First-principles data

[PBEsol] wurtzite AlAs, (0001)-plane biaxial strain: -3%: lattice constant a = 3.888 Å, lattice constant c = 6.692 Å, density = 3.864 g/cm³, mean distance to the nearest neighbour = 2.415 Å, shortest distance from Al to its first shell of neighbours = 2.415 Å, longest distance from Al to its first shell of neighbours = 2.456 Å; vs measured: unstrained AlAs (cubic, F-43m): density 3.76 g/cm³ (300 K)
[PBE] L12 Pt₃Mn (No. 221), ferromagnetic: lattice constant a = 3.928 Å, density = 17.54 g/cm³, mean distance to the nearest neighbour = 2.777 Å; vs measured: Pt3Mn (cP4, Pm-3m): a = 3.9 Å
[PBE] fluorite-type BaCl₂: lattice constant a = 7.392 Å, density = 3.425 g/cm³, mean distance to the nearest neighbour = 3.201 Å; vs measured: a = 7.311 Å (fluorite); BaCl2 (α, Pnma): density 3.86 g/cm³
[r2SCAN] TiO₂ (No. 152), +0.5% [112̄0] uniaxial strain: lattice constant a = 5.711 Å, lattice constant c = 6.258 Å, density = 2.243 g/cm³, mean distance to the nearest neighbour = 1.809 Å, shortest distance from Ti to its first shell of neighbours = 1.808 Å, longest distance from Ti to its first shell of neighbours = 1.810 Å; vs measured: unstrained TiO2 (rutile, P42/mnm): density 4.23 g/cm³ (natural mineral)
[PBEsol] TiNbSi4 (Amm2), +1.5% uniaxial strain along [001]: lattice constant a = 3.567 Å, lattice constant b = 3.513 Å, lattice constant c = 13.78 Å, density = 4.868 g/cm³, mean distance to the nearest neighbour = 2.500 Å, shortest distance from Ti to its first shell of neighbours = 2.565 Å
[PBE] Cd3ZnS2Se2 (Pm), +1.5% uniaxial strain along [010]: lattice constant a = 6.882 Å, lattice constant b = 4.246 Å, lattice constant c = 7.233 Å, density = 4.908 g/cm³, mean distance to the nearest neighbour = 2.517 Å, shortest distance from Se to its first shell of neighbours = 2.495 Å
[PBEsol] HfZrVO₆ (No. 156): lattice constant a = 3.507 Å, lattice constant c = 8.468 Å, density = 7.671 g/cm³, mean distance to the nearest neighbour = 2.091 Å
[r2SCAN] MgAg₅Cd₄ (No. 123), (110)-plane biaxial strain: -3%: lattice constant a = 3.380 Å, lattice constant c = 15.67 Å, density = 9.416 g/cm³, mean distance to the nearest neighbour = 2.798 Å, shortest distance from Cd to its first shell of neighbours = 2.808 Å, longest distance from Cd to its first shell of neighbours = 3.380 Å
[PBE] Tb₃Fe₂Si₃ (No. 63): lattice constant a = 4.096 Å, lattice constant b = 10.59 Å, lattice constant c = 13.66 Å
[PBEsol] cristobalite-like BPO₄, (001)-plane biaxial strain: -1.6%: lattice constant a = 4.315 Å, lattice constant c = 6.733 Å, density = 2.803 g/cm³, mean distance to the nearest neighbour = 1.477 Å, shortest distance from B to its first shell of neighbours = 1.465 Å, longest distance from B to its first shell of neighbours = 1.465 Å; vs measured: unstrained BPO4 (high-cristobalite type, I-4): density 2.802 g/cm³ (X-ray density); unstrained BPO4 (tetragonal, ordered low-cristobalite superstructure, I-4): a = 4.34, c = 6.65 Å (293 K, powder X-ray diffraction with LaB6 standard)
[PBEsol] MgAg₂ (No. 63), under 12 GPa pressure: lattice constant a = 8.507 Å, lattice constant b = 4.755 Å, lattice constant c = 4.597 Å, density = 8.575 g/cm³, mean distance to the nearest neighbour = 2.727 Å, shortest distance from Mg to its first shell of neighbours = 2.727 Å
[PBE+D3(BJ)] Bi₃SbSeTe₅ (No. 8), (100)-plane biaxial strain: -1%: lattice constant a = 20.36 Å, lattice constant b = 4.269 Å, lattice constant c = 7.404 Å, density = 7.617 g/cm³, mean distance to the nearest neighbour = 3.006 Å, shortest distance from Se to its first shell of neighbours = 2.838 Å
[PBE] Hf₃ZrTa₂N₆ (No. 5), +1.2% [001] uniaxial strain: lattice constant a = 9.290 Å, lattice constant b = 5.347 Å, lattice constant c = 6.385 Å, density = 12.95 g/cm³, mean distance to the nearest neighbour = 2.231 Å, shortest distance from Hf to its first shell of neighbours = 2.233 Å
[PBE] Pb₂HfTiO₆ (No. 123): lattice constant a = 4.082 Å, lattice constant c = 8.076 Å, density = 9.091 g/cm³, mean distance to the nearest neighbour = 2.161 Å
[PBEsol] SnSi₅Ge₆ (No. 156): lattice constant a = 3.962 Å, lattice constant c = 19.69 Å, density = 4.310 g/cm³, mean distance to the nearest neighbour = 2.421 Å, shortest distance from Sn to its first shell of neighbours = 2.538 Å, longest distance from Sn to its first shell of neighbours = 2.635 Å
[PBEsol] W₂MoO₉ (No. 65), -2.25% [010] uniaxial strain: lattice constant a = 7.447 Å, lattice constant b = 12.51 Å, lattice constant c = 3.807 Å, density = 5.691 g/cm³, mean distance to the nearest neighbour = 1.891 Å, shortest distance from W to its first shell of neighbours = 1.884 Å